DFT (r2SCAN) gives Pb(Hg) in Cd₂HgTe₃ (Cc) (sublattice concentration 1/6) a lattice parameter a of 8.076 Å, a b of 13.99 Å, a unit-cell edge length c of 8.102 Å, an average bond length at the dopant site (4 nearest neighbors) of 3.101 Å and a relative variation of the volume per atom of 1.837 %.
DFT (r2SCAN) predicts that Ta6WC7 (C2/m) has a lattice parameter a of 9.952 Å, a b of 4.441 Å, a unit-cell edge length c of 7.039 Å, a density of 14.60 g/cm3, a mean distance to the closest neighbouring atom of 2.211 Å and a ∠(a, c) of the conventional cell of 98.12 degrees.
DFT (r2SCAN) predicts that Sn(Y) in yttrium hexaboride (YB₆) (Pm3̄m) (sublattice concentration 1/8) has a lattice parameter a of 4.101 Å, an average bond length at the dopant site (24 nearest neighbors) of 3.025 Å and a relative variation of the volume per atom of 0.921 %.
DFT (r2SCAN) gives Ag substituting for Cd (next to 4 S) in CdZn2S2Se (Cm) (1 in 6) a lattice parameter a of 6.861 Å, a b of 3.961 Å, a unit-cell edge length c of 19.87 Å, an average bond length at the dopant site (4 nearest neighbors) of 2.487 Å and a relative variation of the volume per atom of -0.661 %.
DFT (r2SCAN) predicts that Bi(Nb) (site 1 of 2) in HfTaNb₄N₆ (P6̄m2) (x_Bi = 6.25%) has a lattice parameter a of 3.011 Å, a unit-cell edge length c of 16.81 Å, an average bond length at the dopant site (6 nearest neighbors) of 2.398 Å and a relative variation of the volume per atom of 1.959 %.
DFT (r2SCAN) gives In₆GaN₇ (R3̄) a lattice parameter a of 8.604 Å and a unit-cell edge length c of 7.974 Å.
DFT (r2SCAN) predicts that CoAg (P3̄m1) has a lattice parameter a of 2.701 Å and a unit-cell edge length c of 18.10 Å.
DFT (r2SCAN) predicts that Cd(Ga) in MAX-phase Mo₂GaC (sublattice concentration 1/8) has a lattice parameter a of 3.054 Å, a unit-cell edge length c of 13.24 Å, an average bond length at the dopant site (12 nearest neighbors) of 2.960 Å and a relative variation of the volume per atom of 0.989 %.
DFT (r2SCAN) predicts that Mg₄Ag₃ (R3̄) has a lattice parameter a of 12.44 Å and a unit-cell edge length c of 5.793 Å.
DFT (r2SCAN) predicts that Ni(Pd) (5-fold site) in Y₂Pd₃ZnSi₄ (P4̄m2) (sublattice concentration 1/12) has a lattice parameter a of 4.072 Å, a unit-cell edge length c of 10.18 Å, an average bond length at the dopant site (5 nearest neighbors) of 2.273 Å and a relative variation of the volume per atom of -0.994 %.
DFT (r2SCAN) predicts that In₂Al₂PAs₃ (Amm2) has a lattice parameter a of 4.117 Å, a b of 8.258 Å and a unit-cell edge length c of 11.69 Å.
DFT (r2SCAN) gives Ca₅AuZn₄ (P4/mmm) a lattice parameter a of 3.628 Å, a unit-cell edge length c of 18.42 Å, a density of 4.513 g/cm3, a mean distance to the closest neighbouring atom of 3.140 Å and a min. internuclear distance of 3.121 Å.
DFT (r2SCAN) predicts that Ag(Mg) in MgIrZn₂ (I4̄m2) (sublattice concentration 1/9) has a lattice parameter a of 3.767 Å, a unit-cell edge length c of 8.151 Å, an average bond length at the dopant site (12 nearest neighbors) of 2.748 Å and a relative variation of the volume per atom of 0.202 %.
DFT (r2SCAN) predicts that NaLiNb₂Se₄ (P3̄m1) has a lattice parameter a of 3.543 Å, a unit-cell edge length c of 14.17 Å, a density of 5.731 g/cm3, a mean distance to the closest neighbouring atom of 2.668 Å and a min. internuclear distance of 2.626 Å.
DFT (r2SCAN) gives Mg substituting for Li (site 1 of 2) in Li3IrO4 (P-1) (1 in 18) a lattice parameter a of 3.058 Å, a b of 5.006 Å, a unit-cell edge length c of 5.079 Å, an average bond length at the dopant site (6 nearest neighbors) of 2.069 Å and a relative variation of the volume per atom of 0.620 %.
DFT-PBEsol predicts that Au2Ag2GaSn7 (P1) (far pair) has a lattice parameter a of 9.201 Å, a b of 9.287 Å, a unit-cell edge length c of 9.312 Å and a closest separation of the Ga atom pair of 5.584 Å.
DFT (r2SCAN) predicts that Cu(Zn) in Ti₃ZnN (Cmcm) (x_Cu = 16.7%) has a lattice parameter a of 3.059 Å, a b of 10.62 Å, a unit-cell edge length c of 8.268 Å, an average bond length at the dopant site (8 nearest neighbors) of 2.667 Å and a relative variation of the volume per atom of -0.525 %.
DFT-PBEsol predicts that Ir2Co5 (R-3m) has a lattice parameter a of 2.585 Å, a unit-cell edge length c of 42.75 Å, a density of 13.68 g/cm3, a mean distance to the closest neighbouring atom of 2.474 Å and a min. internuclear distance of 2.417 Å.
DFT (r2SCAN) gives Bi(Sn) (9-fold site) in Ba₃In₂Sn₃ (P2₁/m) (sublattice concentration 1/12) a lattice parameter a of 5.031 Å, a b of 16.94 Å, a unit-cell edge length c of 7.070 Å, an average bond length at the dopant site (2 nearest neighbors) of 3.224 Å and a relative variation of the volume per atom of 0.293 %.
hybrid DFT (HSE06) predicts that S substituting for O (site 4 of 4) in NbVO5 (Pnma) (1 in 20) has a lattice parameter a of 11.79 Å, a b of 5.544 Å, a unit-cell edge length c of 6.991 Å, an average distance from the dopant site to its nearest neighbor of 2.079 Å and a relative variation of the volume per atom of 0.122 %.
DFT (r2SCAN) gives Pb(Bi) (site 2 of 3) in BaSrMg₂Bi₄ (I4mm) (sublattice concentration 1/20) a lattice parameter a of 4.667 Å, a unit-cell edge length c of 24.60 Å, an average bond length at the dopant site (4 nearest neighbors) of 2.946 Å and a relative variation of the volume per atom of -0.079 %.
As measured, SnO2 (Pbcn) has a = 4.714, b = 5.727, c = 5.214 Å (powder, X-ray diffraction, on the paper's own axes). hybrid DFT (HSE06) gives α-PbO2-type stannic oxide a lattice parameter a of 4.723 Å, a b of 5.736 Å and a unit-cell edge length c of 5.225 Å.
DFT (r2SCAN) predicts that Na(Ca) in CaScNi₂Al₄ (Amm2) (sublattice concentration 1/4) has a lattice parameter a of 6.891 Å, a b of 4.008 Å, a unit-cell edge length c of 9.718 Å, an average bond length at the dopant site (13 nearest neighbors) of 3.049 Å and a relative variation of the volume per atom of -0.957 %.
DFT (r2SCAN) predicts that Zr₃PtCu₂Al₃ (P6̄2m) has a lattice parameter a of 6.595 Å, a unit-cell edge length c of 4.047 Å, a density of 7.373 g/cm3, a mean distance to the closest neighbouring atom of 2.615 Å and a min. internuclear distance of 2.520 Å.